How well do first-principles methods describe K2Mo2O5(C2O4)2·2H2O (P21/c)?

Volume: calculated: r²SCAN+U+rVV10 12.48 Å³/atom | experiment: 12.91 Å³/atom (150 K, diffraction)